| Compound | Symmetry | System | Functional | Remark | Result | measured |
|---|---|---|---|---|---|---|
| NbZrS2Te2 | P-6m2 | - | rVV10 | - | DOS near E_F (about ±0.2 eV) 1.059 states/eV per atom | - |
| Co2NI | P3m1 | - | MACE-MPA-0 (machine-learned potential) | - | cell volume per atom 16.2 Å³ per atom | - |
| InSe | - | sheet, +1.6% uniaxial strain in its plane, at right angles to a shortest lattice vector, other dimensions held | PBEsol | - | ionization energy 5.96 eV | - |
| MnCoNiGe | F-43m | - | PET-OMat-S (machine-learned potential) | without LO-TO splitting | highest-frequency Γ mode without LO–TO splitting 249 cm-1 | - |
| CaZrO3 | Cm | -2.4% biaxial strain in the (010) plane | MACE-MPA-0 (machine-learned potential) | - | cell volume per atom 13.2 Å³ per atom | unstrained CaZrO3 (Pm-3m): volume = 12.99 Å³/atom (diffraction) |
| isoferroplatinum (Pt3Fe) | - | - | r2SCAN | - | E_form -0.29 eV atom⁻¹ | formation enthalpy = -82.78 kJ/mol, or -0.2145 eV/atom (high-temperature direct synthesis calorimetry) |
| Fe6Co5Ni | Cmmm | - | PBEsol | - | magnetic moment 2.14 μ_B/atom | - |
| SiC3O8 | P3m1 | - | SevenNet-l3i5 (machine-learned potential) | doubtful: it relaxed to a cell whose proportions differ from the given one's by over 8%; without LO-TO splitting | highest-frequency Γ mode without LO–TO splitting 1782 cm-1 | - |
| Be2Hf2AlSb | P-6m2 | +1.6% biaxial strain in the (0001) plane | PET-OMAD-S (machine-learned potential) | - | cell volume per atom 16.2 Å³ per atom | - |
| SrPd2AsGe | I4mm | - | PBEsol | - | E_form -0.78 eV atom⁻¹ | - |
| K2TaNbO6 | P4/mmm | - | PBE | - | cell volume per atom 13.0 Å³ per atom | - |
| Zn2SO4 | P2/c | under biaxial strain of +1.5% in the (001) plane | MACE-MPA-0+D3(BJ) (machine-learned potential) | - | strain-induced change in total energy 0.614 meV/atom; avg. in-plane stress (+ = tension) 0.433 GPa | - |
| SrTiO3 | R3m | - | HSE06 | - | theoretical direct gap E_g,dir 4.114 eV | SrTiO3 (Pm-3m): smallest direct gap = 3.74 eV (photoelectrolysis quantum efficiency) |
| Al3Ga4As7 | R3m | - | PBE | - | E_form -0.40 eV atom⁻¹ | - |
| ordered Ti0.5Zr0.5N | P4/mmm | pressurized to 4 GPa | r2SCAN | - | DOS near E_F (about ±0.2 eV) 0.405 states/eV per atom; mean Fermi velocity ⟨v_F⟩ 7.518 10⁵ m/s | - |
| L1₂-ordered Pt3Ag | - | under biaxial strain of +0.5% in the (110) plane | WC | - | DOS near E_F (about ±0.2 eV) 0.878 states/eV per atom | - |
| VReS4 | - | sheet | r2SCAN | - | lattice constant a 3.123 Å; b 5.431 Å; mean nearest-neighbour distance 2.346 Å; thickness t measured between outermost atomic centres 3.034 Å; d_min(V–first shell) 2.338 Å; longest center-to-vertex distance in the V coordination polyhedron 2.347 Å | - |
| Bi2S3 | - | sheet, +3.6% biaxial strain in its plane | PBE | - | strain-induced change in total energy 19.23 meV/atom; avg. in-plane σ_2D (tension > 0) 2.966 N/m | - |
| Al2BiAs | P-4m2 | - | LDA | - | elastic stiffness coefficient c44 39.24 GPa; Poisson's ratio (Hill) 0.274; aggregate compressional wave velocity V_P 4.335 km s⁻¹; transverse elastic wave velocity in the polycrystal 2.420 km s⁻¹; θ_D from elastic constants 268.0 K | - |
| Br2Cl3F3 | Cm | -3.6% uniaxial strain parallel to [010] | PBE+D3(BJ) | - | theoretical E_g 1.44 eV | - |
| AlCu | R-3m | +1% biaxial strain in (10-10), no Poisson relaxation | EAM (force field) | - | strain-induced change in total energy 3.127 meV/atom; avg. in-plane stress (+ = tension) 3.656 GPa | - |
| WMo6 | Fmmm | - | PET-OMat-S (machine-learned potential) | without LO-TO splitting | highest-frequency Γ mode without LO–TO splitting 247 cm-1 | - |
| HfSSe | - | sheet, uniaxially strained by +1.6% along a shortest lattice vector, transverse dimensions unchanged | SCAN | - | ionization energy 6.12 eV | - |
| BaZrAu4Al4 | P4mm | - | revPBE | doubtful: it includes the strain energy of another functional's geometry | E_form -0.50 eV atom⁻¹ | - |